Computed values

At the HSEsol level, silver tantalate (R-3c) shows a magnetic moment per atom of 0.00 μ_B/atom.
As measured, HfO2 (P21/c) has a band gap of 5.9 eV. According to PBE0, HfO2 (P42/nmc) has an E_g^PBE0 of 7.12 eV.
At the r2SCAN+rVV10 level, CuRbSe4 (P2_12_12_1) shows an incompressibility of 21 GPa.
Measurements on BaTiO3 (P4mm) find a density of 6.017 g/cm³ (theoretical (fully dense) density). At the r2SCAN+rVV10 level, tetragonal barium titanium oxide (P4mm) shows a mass density of 6.05 g/cc, a decomposition energy (negative if stable) of -47 meV per atom and a cohesive energy per atom of 6.63 eV atom⁻¹.
At the r2SCAN+D3 level, Ge3Se4 (R-3m) shows a magnetic moment per atom of 0.00 μ_B/atom.
At the r2SCAN level, C7Ca6MgO21 (R-3) shows a mass density of 2.77 g/cc, a decomposition energy (negative if stable) of 5 meV per atom and a cohesive energy per atom of 6.03 eV atom⁻¹.
According to r2SCAN+U, O20Ta2Ti3V4W (Cm) has a highest magnetic moment on any atom of 1.46 Bohr magnetons, a μ_0M_s of 0.00 T and a ferromagnetic stabilization energy relative to the lowest competing magnetic order of -7 meV per magnetic atom.
At the r2SCAN level, Li3Rh (Fm-3m) shows a magnetic moment per atom of 0.00 μ_B/atom.
At the r2SCAN+rVV10 level, AlAs2Ga9Se2SiTe11Zn2 (P1) shows a rigidity modulus of 20 GPa and an E of 50 GPa.
At the r2SCAN+rVV10 level, Na2AuBi (Cmcm) shows a magnetic moment per atom of 0.00 μ_B/atom.
At the r2SCAN level, PbPtTi (F-43m) shows a mean atomic volume of 20.8 Å^3/atom.
At the HSE06 level, BiO8TlW2 (C2/c) shows a computed direct gap E_g^dir of 3.76 eV and a computed band-gap energy (incl. SOC) of 3.48 eV.
According to r2SCAN+U, F6LiU (R-3) (remark: the magnetic order is undecided) has a highest magnetic moment on any atom of 0.88 Bohr magnetons, a μ_0M_s of 0.10 T and a ferromagnetic stabilization energy relative to the lowest competing magnetic order of 0.0 meV per magnetic atom.
According to r2SCAN, Zr2Ni (Fd-3m) has a decomposition energy (negative if stable) of 88 meV per atom and a DOS at E_F of 1.35 per eV per atom.
According to r2SCAN, the Be13Cu2Te14 (010) surface (Pm) has a surface formation energy of 0.49 J m-2.
According to r2SCAN, the (101) surface of Ta2MoO6 (P42/mnm) has a surface formation energy of 1.55 J m-2.
According to Boltzmann equation in PET-MAD, on a structure that the potential relaxed and DFT didn't, BiLuS3 (P2_1/m) (temperature: 300) has a relative coherence contribution to the lattice thermal conductivity at 300 K (BTE, machine-learned potential) of 6.50 %, a relative weight of the four-phonon channel in the scattering of phonons that carry heat, from MLIP-based Boltzmann transport at 300 K of 9.0 %, a phonon MFP at 50% of cumulative κ_L at 300 K from the Boltzmann transport equation with an MLIP of 22.9 nm, a phonon thermal conductivity along a at 300 K from the BTE with MLIP force constants of 1.78 W m⁻¹ K⁻¹, a MLIP-BTE κ_l ∥ b at 300 K of 3.40 W m⁻¹ K⁻¹ and a lattice thermal conductivity along the c axis at 300 K (BTE, MLIP) of 1.47 W m⁻¹ K⁻¹.
At the a photodiode's simulation (drift-diffusion, with HSE06's gap and AMSET on r2SCAN's bands) level, BCuS2 (R3c) shows a photodiode cut-off frequency of 0.69 GHz, a bandwidth-efficiency product of 0.69 GHz, a saturation photocurrent per unit area of 36.4 A/cm² and a QE at 355 nm of 100 %.
At the r2SCAN level, the In2Se5Ti (001) surface (C2/m) shows an ionisation energy of 5.90 eV.
According to r2SCAN, BeNV3 (Cmcm) has a magnetic moment per atom of 0.00 μ_B/atom.
According to r2SCAN, the S2SbSc4 (130) surface (Cmcm) has a surface formation energy of 0.79 J m-2.
According to r2SCAN+U, the CdMo3O8Zn (10-12) surface (P6_3mc) (remark: may be polar) has a surface formation energy of 1.33 J m-2.
According to r2SCANh, Bi2Ti2O7 (Cc) has a mean atomic volume of 12.9 Å^3/atom.
According to r2SCAN+rVV10, Ga2In6S7Se (R3m) has a mass density of 4.58 g/cc, a decomposition energy (negative if stable) of 30 meV per atom and a cohesive energy per atom of 3.57 eV atom⁻¹.
At the r2SCAN level, Pd2PtZr (P4/mmm) shows a mass density of 12.84 g/cc, a decomposition energy (negative if stable) of 8 meV per atom and a DOS at E_F of 0.19 per eV per atom.
At the r2SCAN level, BaPbHf2(BO3)4 (R-3c) shows an incompressibility of 108 GPa.
According to r2SCAN+U, La5Mo2O12 (C2) has a rigidity modulus of 51 GPa and an E of 135 GPa.
At the r2SCAN level, AlBiO6Te (P312) shows a mean atomic volume of 12.4 Å^3/atom.
At the r2SCAN level, sodium trichlorostannate (R3c) shows an E_form of -1.52 eV atom⁻¹.
According to HSE06 with spin-orbit coupling, Li2HfNbIrPtGa2 (R3m) has an E_g^dir − E_g (HSE06+SOC) of 0.22 eV.
At the r2SCAN+rVV10 level, Al2BaO7Sb2 (R32) shows a rigidity modulus of 25 GPa and an E of 66 GPa.
According to derived from AMSET without the carriers' screening of phonons (r2SCAN's bands fitted to HSE06's, with spin-orbit coupling), and from the phonons' Boltzmann equation (r2SCAN), HgZnTe2 (I-42d) has a dimensionless figure of merit at 600 K, optimized over hole concentration, with the phonon thermal conductivity scaled from 300 K of 0.87.